Simulation summary

Compound & Symmetry & System & lab value & Functional & Remark & Result \\
\hline
6H-SiC & P63mc & - & formation enthalpy -65.2 kJ/mol (6H, 298 K) & PET-OMAD-S (machine-learned potential) & - & ΔH$_{f}$ -0.27 eV atom⁻¹ \\
MoSSe & P$\bar{3}$m1, trigonal & -4.5% biaxial strain parallel to (0001), zero out-of-plane strain & - & GFN1-xTB (tight binding) & doubtful: it relaxed to a cell whose proportions differ from the given one's by over 8% & lowest zone-center optical phonon frequency (negative if imaginary) 25.49 cm-1 \\
ZnTe & F-43m & - & band gap 2.26 eV (cubic, 300 K) & GW (G0W0@PBE) & - & theoretical direct gap E$_{g}$,dir 1.948 eV \\
alpha-PbO2-type GeO2 & Pbcn & - & GeO2 (rutile, P42/mnm): band gap 4.68 eV (10 K, optical absorption) & HSE06@PBE & - & theoretical direct gap E$_{g}$,dir 3.105 eV \\
half-Heusler TiCoSb & F-43m & +2.4% uniaxial strain along [110] & - & PET-MAD-S 1.6+D3(BJ) (machine-learned potential) & - & volume per atom 16.5 Å³/atom \\
In5PNSb3 & R3m & - & - & PET-MAD-S 1.6 (machine-learned potential) & - & second-order elastic constant C$_{44}$ 16.23 GPa \\
Cd3S2Se & P3m1 & at 3 GPa & - & PBEsol & - & polycrystalline shear modulus in the Voigt-Reuss-Hill approximation 14.79 GPa; VRH-averaged elastic modulus E 41.50 GPa; second-order elastic constant C$_{11}$ 97.09 GPa; second-order elastic constant C$_{12}$ 61.23 GPa; second-order elastic constant C$_{13}$ 56.14 GPa \\
GeZr$_{2}$O$_{6}$ & C222, orthorhombic & - & - & PBE & doubtful & ΔH$_{f}$ -2.68 eV atom⁻¹ \\